First-principles data

With r2SCAN+rVV10, we obtain for KBi₂CuS₄ [Cmcm] a ΔH_f of -0.7 eV atom⁻¹.
With r²SCAN, we obtain for NiV₂Se₄ [C2/m] a highest magnetic moment on any atom of 1.85 Bohr magnetons.
Calculations on SrF₂ [Pnma] with DD-RSH-CAM with spin-orbit coupling yield a computed band gap of 13.2 eV.
With r²SCAN, we obtain for Mn₆Ru₂Ag [I4/mmm] an average volume per atom of 14 Å^3/atom.
Calculations on Sc3Al(BO3)4 [R32] with PBE yield an average volume per atom of 10 Å^3/atom.
With diffusion Monte Carlo on cohesion (with LDA's fixed nodes, against r2SCAN), we obtain for Ca₃PN [Pnma] a DMC correction to E_coh of -0.20 eV atom⁻¹.
Calculations on AlB₃O₆ [C2] with PBE yield a magnetic moment of 0.0 Bohr magnetons per atom.
Calculations on Rb2PtI6 [Fm-3m] with r²SCAN yield a magnetic moment of 0.0 Bohr magnetons per atom.
Calculations on La₂AgAl [Fm-3m] with PBE yield an average volume per atom of 28 Å^3/atom.
With r2SCAN+rVV10, we obtain for Ta3Tc [Fm-3m] a magnetic moment of 0.0 Bohr magnetons per atom.
Calculations on ScNi₂Zn [Fm-3m] with r²SCAN yield a magnetic moment of 0.0 Bohr magnetons per atom.
Calculations on YInTe2 [R-3m] with r²SCAN yield a magnetic moment of 0.0 Bohr magnetons per atom.
Calculations on Cs2PdI6 [Fm-3m] with r²SCAN yield a mass per unit volume of 4.93 g cm⁻³, a formation energy with respect to competing phases of -18 meV/atom and a cohesion energy of 2.38 eV atom⁻¹.
Calculations on BaLu2ZnO5 [Pnma] with HSE06 yield a computed band gap of 4.7 eV.
With r²SCAN, we obtain for LuScCo2Si4 [Amm2] an average volume per atom of 14 Å^3/atom.
With r²SCAN, we obtain for Li₃Ni₂Nb₃O₁₂ [R3] a mass per unit volume of 5.03 g cm⁻³, a formation energy with respect to competing phases of 94 meV/atom and a cohesion energy of 5.65 eV atom⁻¹.
Calculations on Zr₂Pt₂BeSi [Pmn2₁] (NSP calculation) with r²SCAN yield an elastic shear modulus of 98 GPa and a modulus of elasticity of 249 GPa.
With r2SCANh, we obtain for Ca₃MoO₆ [R-3] a ΔH_f of -2.9 eV atom⁻¹.
Calculations on MnOF [C2/m] with r2SCAN+U yield a ΔH_f of -2.4 eV atom⁻¹.
Calculations on TaVMoOs [P4/nmm] with r²SCAN yield a mass per unit volume of 14.25 g cm⁻³, a cohesion energy of 6.97 eV atom⁻¹ and an electronic DOS g(E_F) of 0.298 per eV per atom.
With r²SCAN, we obtain for KVO₂ [R-3m] a ΔH_f of -2.3 eV atom⁻¹.
With r²SCAN, we obtain for CrS₃ [Pnnm] an average volume per atom of 18 Å^3/atom.
With r²SCAN, we obtain for ZrGa [R-3m] an average volume per atom of 18 Å^3/atom. When ZrGa (I41/amd) is measured, the volume is 19.20 Å³/atom (diffraction).
Calculations on SrMn₄As₂Te₂ [I4/mmm] with r2SCAN+rVV10 yield an average volume per atom of 24 Å^3/atom.
Calculations on ordered CrAs₀.₅P₁.₅ [P2₁] with r²SCAN yield a mass per unit volume of 4.78 g cm⁻³, a formation energy with respect to competing phases of 37 meV/atom and a cohesion energy of 3.70 eV atom⁻¹.
With r2SCAN+rVV10, we obtain for RbNi₂P₂ [C2/m] an average volume per atom of 20 Å^3/atom.
Calculations on Mg₄CoNi₃Si₄ [Pm] with derived from the RPA on formation and cohesion (on PBEsol's orbitals) yield an E_form(RPA) normalised by the number of Mg atoms of -1.17 eV.
With PBE, we obtain for KLaGeSe₄ [P2₁] a mass per unit volume of 4.26 g cm⁻³, a formation energy with respect to competing phases of -20 meV/atom and a cohesion energy of 3.96 eV atom⁻¹.
With r2SCAN+rVV10, we obtain for Ag₄BaS₃ [P4/mmm] a mass per unit volume of 6.49 g cm⁻³, a formation energy with respect to competing phases of 52 meV/atom and a cohesion energy of 3.68 eV atom⁻¹.
Calculations on CuFeF₆ [R-3] (transition: Curie) with PBE+U linear response yield a paramagnetic Curie temperature θ_p from linear-response theory of -417 K, a linear-response magnon bandwidth W of 250 meV and a magnon stiffness (linear response) of 671 meV Å².
With r²SCAN, we obtain for RbTbCdTe3 [Cmcm] a mass per unit volume of 5.60 g cm⁻³ and a formation energy with respect to competing phases of 6 meV/atom.
With r²SCAN, we obtain for ordered Ba₀.₅Sr₀.₅PtAs [P-3m1] an average volume per atom of 25 Å^3/atom.